hexagonal rhenium diboride (P6<sub>3</sub>/mmc) by r²SCAN → shear wave velocity 4.80 km/s, T<sub>Debye</sub> 750 K [expt.: Debye temperature 738 K (polycrystal, 300 K, from elastic constants, resonant ultrasound spectroscopy)]
MgCu2-type Zn<sub>2</sub>Zr by r²SCAN → shear wave velocity 3.13 km/s, T<sub>Debye</sub> 405 K [expt.: Debye temperature 327 K (cubic Laves, MgCu2 type, calorimetric, low-temperature heat capacity)]
orthorhombic neodymium gallium oxide by r²SCAN → shear wave velocity 3.45 km/s, T<sub>Debye</sub> 504 K [expt.: Debye temperature 514.2 K (77 K, from elastic constants, ultrasonic elastic constants)]
AuIn2 (Fm-3m) by r²SCAN → shear wave velocity 1.47 km/s
intermetallic Mn<sub>3</sub>Sn (P6<sub>3</sub>/mmc) by r²SCAN → shear wave velocity 2.47 km/s, T<sub>Debye</sub> 318 K